| Formula | Symmetry | expt. | Method | Formation energy per atom [eV per atom] |
|---|---|---|---|---|
| F₆Li₂RbY | Pmma | - | r²SCAN | -3.6 |
| vulcanite CuTe | Pmmn | formation enthalpy -6 kcal/mol, or -0.13 eV/atom (298 K) | r²SCAN | -0.1 |
| AsNU | I4/mmm | - | r2SCAN+rVV10 | -1.3 |
| gamma-CuTi | - | formation enthalpy -22.2 kJ/mol, or -0.115 eV/atom (powder, calorimetry) | GGA-PBE | -0.1 |
| CaHf₂O₆Sr | Imm2 | - | r2SCAN0 | -3.7 |
| K2NiPt2Se4 | Fmmm | - | r2SCAN+rVV10 | -0.7 |
| Bi₂Br₉Rb₃ | P1 | - | r2SCAN+rVV10 | -1.3 |
| C₂Nb₄NiS₄ | P2/m | - | r²SCAN | -1.0 |